DFT results

We ran HISS+SOC on InAs (space group P-6m2) and found that its cell volume per atom is 22.0 Å^3/atom. When InAs (F-43m) is measured, the volume is 27.79 Å³/atom (diffraction).

When Na2MgI4 (space group Cmmm) is calculated with PET-OMAD-S+D3(BJ) (machine-learned potential), the cell volume per atom is 32.6 Å^3/atom.

We ran PBEsol+DMFT on AgCdCr₄Se₈ (space group F-43m, #216) and found that its largest screened d-shell local moment in the paramagnetic phase is 3.249 μ_B and its highest instantaneous on-site magnetic moment of the d electrons is 3.464 μ_B.

We ran BEEF-vdW on InMn₂Pd₄Sn (space group R-3m, #166) (alternating spin-up and spin-down (0001) planes) and found that its electronic DOS in a window of about ±0.4 eV centered on the Fermi energy is 0.466 states/eV per atom, its largest local magnetic moment (spin contribution) is 4.057 μ_B and its E − E_FM (FM-initialized reference) is 8.53 meV per Mn atom.

We ran PBEsol on AgClK₂ (space group Cmcm, #63) and found that its density ρ is 2.778 g/cm^3, its nearest-neighbor distance averaged over all atoms is 2.995 angstrom, its a is 4.502 angstrom, its unit-cell parameter b is 25.55 angstrom, its cell length c is 4.604 angstrom and its average K-site bond length (first coordination sphere) is 3.288 angstrom.

We ran LDA on sodium zinc antimonide (space group P4/nmm, #129) and found that its calculated band gap E_g is 0.00 eV.

We ran LDA on Ga₂Ti (space group Cmmm, #65) and found that its electronic DOS in a window of about ±0.2 eV centered on the Fermi energy is 0.409 states/eV per atom.

When Y3MnAl3Ga2 (space group P-62m) is calculated with optPBE-vdW, the E_form is -0.57 eV atom⁻¹.

We ran optB88-vdW on chromium diboride (space group R-3m, #166) ((10-10)-plane biaxial strain: -1.2%) and found that its electronic DOS in a window of about ±0.2 eV centered on the Fermi energy is 0.408 states/eV per atom.

When Hg₂In₂MgSr (space group P-3m1, #164) is calculated with PBEsol (remark: without LO-TO splitting), the highest phonon wavenumber at q = 0 (without LO–TO splitting) is 169 cm-1.

When CuIrSc₂ (space group Fm-3m, #225) is calculated with PBEsol, the cell volume per atom is 16.3 Å^3/atom.

We ran PBEsol on ErRbS₂ (space group P6₃/mmc, #194) and found that its cell volume per atom is 26.1 Å^3/atom. In experiments on ErRbS2 (R-3m), the volume is 26.67 Å³/atom (293 K, diffraction).

We ran rVV10 on C₁₈H₁₀Cl₂O₂Te₂ (space group P2₁/c, #14) and found that its hole conductivity effective mass (directional harmonic mean) is 2.418 m₀, its isotropic shear modulus μ (Hill approximation) is 5.42 GPa, its isotropic Young's modulus in the Voigt–Reuss–Hill (VRH) scheme is 14.50 GPa and its VRH Poisson's ratio is 0.338.

We ran r2SCAN on cubic perovskite barium ruthenate (space group Pm-3m, #221) (external pressure of 12 GPa) and found that its B_0 is 226 GPa.

When Au₂InSb (space group P4/mmm, #123) (ε = +1% along [100], all other strain components zero) is calculated with LDA, the calculated band gap E_g is 0.00 eV.

When UBiTe (space group P4/nmm) is calculated with HSE06, the calculated band gap E_g is 0.00 eV.